Task: estimate the rev-vdW-DF2 result for LaYO₃ (P3m1) (-3.6% (0001) biaxial strain).
Answer: theoretical bandgap energy 4.1 eV

Q: What does PBE0@PBE give for Cd₂SSe (P3m1) (P3m1 ordering, 38% unlike pairs)?
A: The theoretical bandgap energy is 2.3 eV.

Task: estimate the HSE result for InGaAs2 (P3m1) (on the lattice of InGaP2).
Answer: theoretical bandgap energy 1.0 eV
Experimentally, Ga0.5In0.5As (alloy) has a band gap of 0.8 eV (polycrystal, 100 K, direct, n = 5e16 to 2.5e18 cm-3, photoconductivity).

Task: estimate the GGA-PBEsol result for InGaN2 (Cm) (-1.5% uniaxial strain along [010], other dimensions held).
Answer: theoretical bandgap energy 0.3 eV
In experiments on In0.5Ga0.5N (alloy, wurtzite, P63mc), the band gap is 1.75 eV (film, 295 K, optical absorption).

Q: What does PBE+D3(BJ) give for orthorhombic WTe₂ ([010]–[100] shear strain: +0.75%)?
A: The theoretical bandgap energy is 0.0 eV.
In the lab, WTe2 (1T' monolayer, Pmn21) shows a band gap of 0.06 eV (monolayer, film, doped, ARPES).

Task: estimate the HSE result for W₃MoO₁₂ (Pmm2).
Answer: theoretical bandgap energy 1.5 eV

Q: What does optB88-vdW give for ZrGeSiN₄ (Cm)?
A: The theoretical bandgap energy is 0.0 eV.

Q: What does r²SCAN give for SnSi₃CGe₃ (R3m)?
A: The theoretical bandgap energy is 0.0 eV.

Q: What does HSEsol give for TiSi2C3 (I-4m2)?
A: The theoretical bandgap energy is 1.6 eV.

Q: What does HSEsol give for BaTiO₃ (Pm3̄m) (keeping the PbTiO₃ lattice)?
A: The theoretical bandgap energy is 3.2 eV.
As measured, unstrained BaTiO3 (Pm-3m) has a band gap of 3.41 eV (thermal gap from high-temperature equilibrium conductivity (above 600 C), conductivity minimum vs PO2).

Q: What does vdW-DF-C09 give for Mo₃VSe₄Te₄ (Cm) (uniaxial [100] strain of +0.5%)?
A: The theoretical bandgap energy is 0.0 eV.

Q: What does PBE+D3(BJ) give for VWS2Se2 (P-6m2) (on the lattice of TaWS2Se2)?
A: The theoretical bandgap energy is 0.0 eV.

Q: What does r²SCAN give for MnSnN2 (C2/m)?
A: The theoretical bandgap energy is 0.2 eV.

Task: estimate the WC result for zinc blende ZnS (-1.2% (001) biaxial strain).
Answer: theoretical bandgap energy 2.1 eV
Experimentally, unstrained ZnS (zincblende, F-43m) has a band gap of 3.66 eV (300 K).

Task: estimate the HSE result for a free-standing 2D crystal of GeSe.
Answer: theoretical bandgap energy 1.5 eV

Q: What does r²SCAN give for SnWO₅ (Pm) (+0.75% (010) biaxial strain)?
A: The theoretical bandgap energy is 0.9 eV.